- Ti4Ru2Ir (P-1): r²SCAN+SOC density of electronic states g(E) within roughly 0.4 eV on either side of the Fermi level 0.601 states/eV per atom
- NaBa3SrTa3O12 (R-3m): PBEsol (remark: doubtful: the cell and its end members may not have kept one structure) E_mix (ref. NaBa4Ta3O12 and NaSr4Ta3O12, both Im-3m) 1.302 meV atom⁻¹
- NiCuCo3Ru3 (Pmm2): r2SCAN magnetic moment 0.99 μ_B/atom
- Zn5S2SeTe2 (Cm): PBEsol lowest zone-center optical phonon frequency (negative if imaginary) 48.80 cm-1
- GaMnGe (P4/nmm), Cu substitutional on Ge, 1 in 8: rVV10 (remark: doubtful: it includes the strain energy of another functional's geometry) substitutional energy -0.03 eV
- Cs2TlMnCl6 (Fm-3m), (110) surface, 7.5 Å film: PBEsol+DMFT largest lasting magnetic moment of any d shell in the paramagnetic regime 4.072 Bohr magnetons, largest instantaneous d-shell magnetic moment 4.157 Bohr magnetons
- Ga2In4Sr3 (C2/m): PBEsol formation enthalpy -0.46 eV/atom
- Sc3Pd2 (P4/mmm), (110) surface, 4.6 Å film: r2SCAN density of electronic states g(E) within roughly 0.2 eV on either side of the Fermi level 1.050 states/eV per atom
- ZnW2Ti3(110) slab (P4/mmm), 9.0 Å film: WC work function φ 4.17 eV
- AgMgSr2 (Fm-3m), Ba substitutional on Sr, 1 in 16: rMS-RPBEl substitutional energy 0.00 eV
- Cu2RhMg3(10-10) slab (P-3m1), 7.6 Å film: r²SCAN+D3(BJ)-ATM work function φ 3.81 eV
- La2S2Po (P-3m1), Bi substitutional on Po, 16.7% Bi: LDA (remark: doubtful: the moment doesn't fit the electron count, so bands are partly filled on this k-mesh) total magnetic moment per cell 0.534 Bohr magnetons, largest local magnetic moment (spin contribution) 0.294 Bohr magnetons
- RbK5AsBi (P-6m2): SCAN+rVV10 formation enthalpy -0.41 eV/atom
- delafossite PdCoO2 (R-3m), (11-20) surface, 7.0 Å film: LDA work function φ 4.78 eV; vs expt.: PdCoO2 (R-3m): work function = 7.8 eV (single crystal, (0001) face, scanning tunnelling microscopy)
- orthorhombic CuGeO3 (Pmma), F substitutional on O (3-fold site), 1 in 18: HSE06+D3(BJ) (remark: not the ground state) calculated maximum bandgap in the neighbourhood of the Fermi energy 1.621 eV, calculated E_gap (HOMO-LUMO) 0.217 eV, total magnetic moment per cell 5 Bohr magnetons, largest local magnetic moment (spin contribution) 0.773 Bohr magnetons; vs expt.: undoped CuGeO3 (orthorhombic chain germanate, Pmma): band gap = 3.5 eV (optical absorption)
- TiTa2 (P63/mmc): PET-OMat-S (machine-learned potential) (remark: doubtful: the cell and its end members may not have kept one structure) ΔH_mix from the P6/mmm end members Ti and Ta 4.734 meV atom⁻¹
- Zn2SrF6(11-20) slab (P-31m), 10.6 Å film: HSE06 calculated energy band gap 6.63 eV
- V2W2CN3 (Fmm2), neutral N vacancy (next to 4 V and 2 W), 24-atom cell: HSE06 density of electronic states g(E) within roughly 0.4 eV on either side of the Fermi level 0.126 states/eV per atom, spin polarisation near the Fermi level 35.06 %, total magnetic moment per cell 3.458 Bohr magnetons, largest local magnetic moment (spin contribution) 0.851 Bohr magnetons
- HfN (P63/mmc), neutral N vacancy, 36-atom cell, Hf-rich: PET-MAD-S 1.6 (machine-learned potential) defect formation enthalpy ΔH_f -0.12 eV
- Mg2SiO4 (Cmc21), W substitutional on Si, 1 in 10: mBEEF (remark: doubtful: the run may have ended in a false, metastable or unconverged electronic or spin state) total magnetic moment per cell 2 Bohr magnetons, largest local magnetic moment (spin contribution) 1.492 Bohr magnetons
- Nb2F5 (Im-3m), neutral interstitial Nb, 42-atom cell, Nb-rich: PET-MAD-S 1.6 (machine-learned potential) defect formation enthalpy ΔH_f 2.35 eV
- BiBaO3 (R3), Se substitutional on Bi (site 2 of 2), 1 in 8: SevenNet-l3i5 (machine-learned potential) substitutional energy 0.58 eV
- Sn2Pb3Se5(11-20) slab (R-3m), 8.5 Å film: SCAN calculated energy band gap 1.03 eV
- In6NiCo (Pmn21): PET-OMat-S (machine-learned potential) volume 21.4 Å^3/atom